Simulation summary

compound  symmetry  system  method  remark  result  experimental value
orthorhombic BiPd₆Pb  Cmmm  ordered, space group Cmmm  r2SCAN  -  volume 17 Å³ per atom  -
tetragonal IrRu₇  P4/mmm  -  HSE06  -  theoretical band gap 0.0 eV  -
monoclinic Sn₄CdMgO₆  Pm  under biaxial strain of -1% in the (001) plane  r2SCAN+D3(BJ)  -  energy relative to the unstrained cell 0.743 meV/atom; mean in-plane stress, positive in tension -0.527 GPa  -
monoclinic C₆H₂₁AlN₃P  Cc  -  rVV10  -  energy of formation -0.1 eV per atom  -
MnAl6Pb2  P-62m  -  r2SCAN  -  density of states within about 0.2 eV of the Fermi level 0.343 states/eV per atom; spin polarisation near the Fermi level -24.25 %; largest spin moment on one atom 1.511 μB  -
monoclinic CuFeCa₂O₄  C2/m  under 4.5 GPa  PBEsol  -  net moment 0.0 μB per atom  -
monoclinic Mn₆S₄SeTe  Cm  under uniaxial strain of +1.5% in the [001] direction  r2SCAN  not the ground state  theoretical band gap 0.4 eV  -
chalcopyrite InAgSe₂  -  +1% (110) biaxial strain, out-of-plane dimension fixed  OFR2  doubtful: the gap is so narrow that the bands may be crossed or inverted  theoretical band gap 0.1 eV  unstrained InAgSe2 (chalcopyrite, I-42d): band gap = 1.2 eV (298 K)
tetragonal Zn₃CoTi₈  P4/mmm  applied [110]–[001] shear of +1.5%  PBEsol+DMFT  -  largest lasting moment of a d shell in the paramagnet 0.304 μB; largest instantaneous moment of a d shell 1.699 μB; mass enhancement of the quasiparticles 1.240  -
MgZnSe2  P-6m2  +1% uniaxial strain along [0001]  PBEsol+D3(BJ)  -  energy relative to the unstrained cell 0.516 meV/atom; uniaxial stress, positive in tension 0.733 GPa  -
gamma-GaSe  -  -  HSE06+D3  -  theoretical band gap 1.9 eV  band gap = 2.0 eV
MnTiVO4  Cm  -  HSE06  -  net moment 0.4 μB per atom  -
tetragonal AlFeLa₂O₆  P4/mmm  -  PBEsol  -  net moment 0.1 μB per atom  -
trigonal BiInAu₂Sn  P3m1  -  MACE-MPA-0 (machine-learned potential)  -  volume 29 Å³ per atom  -
ilmenite SnZnO₃  -  under 10 GPa  r2SCAN  -  theoretical band gap 2.4 eV  SnZnO3 (R-3) at ambient pressure: optical gap = 3.7 eV (at an unstated temperature, by optical absorption)
rhombohedral CoRhTiGe  R3m  under biaxial strain of -0.8% in the (0001) plane  PBEsol  -  volume 13 Å³ per atom  -
orthorhombic Al₃Rh₅  Cmmm  -  PBEsol  -  bulk modulus 223 GPa  -
rhombohedral LuOH  R3̄m  -  PBEsol  -  shear modulus (Hill average) 63.03 GPa; Young's modulus (Hill average) 162.1 GPa; elastic constant C11 228.6 GPa; elastic constant C12 104.3 GPa; elastic constant C13 72.54 GPa  -
BaCaSnBiO6  F-43m  at 12 GPa  LDA  -  volume 13 Å³ per atom  -
InGaSeTe  R3m  -  r2SCAN+D3(BJ)  -  elastic constant C13 10.43 GPa; elastic constant C33 29.18 GPa; elastic constant C44 8.77 GPa; Poisson's ratio (Hill average) 0.250  -
rhombohedral Ge₅STe₄  R3̄m  -  SevenNet-l3i5 (machine-learned potential)  -  elastic constant C11 47.72 GPa; elastic constant C12 68.42 GPa; elastic constant C13 34.57 GPa; elastic constant C33 65.52 GPa; elastic constant C44 -24.13 GPa  -
monoclinic Mo₂CdMgO₈  P2  -  r2SCAN  -  mean electron mass 1.77 electron masses  -
Nb3MoAl2B2  P3m1  -  PET-OMat-S (machine-learned potential)  -  bulk modulus 156 GPa  -
Ti4RuAu  P4/mmm  +1.2% uniaxial strain along [001]  PBEsol  -  volume 16 Å³ per atom  -
orthorhombic InPt₂Ca₂  Immm  -  PBEsol  -  elastic Debye temperature 235.5 K  -
tetragonal AlCdRh₄Sc₂  P4/mmm  -  PBEsol  -  elastic constant C33 255.0 GPa; elastic constant C44 87.17 GPa; Poisson's ratio (Hill average) 0.303; longitudinal speed of sound in a polycrystal 5.595 km/s; transverse speed of sound in a polycrystal 2.976 km/s; elastic Debye temperature 399.2 K  -
InSbO4  Cmmm  -  CHGNet 0.3.0 (machine-learned potential)  -  volume 13 Å³ per atom  -
rhombohedral Ni₂TiZrSi₂  R3m  -  PBEsol  doubtful  static permittivity 27  -
monoclinic VKS₂O₈  C2/m  -  mBEEF  -  theoretical band gap 0.6 eV  -
monoclinic GaAlS₂Se  Cm  -  r2SCAN  -  bulk modulus 36 GPa  -
Cd2Zn4STe2Se3  Cm  -1% biaxial strain in the (001) plane  HSE06  -  lattice constant a 21.63 Å; lattice constant b 4.170 Å; lattice constant c 7.321 Å; density 5.379 g/cm³; mean distance to the nearest neighbour 2.488 Å; shortest distance from S to its first shell of neighbours 2.334 Å  -
tetragonal CH₄N₂Se  P4/nmm  under 2 GPa  HSE06+D3  -  theoretical band gap 4.8 eV  -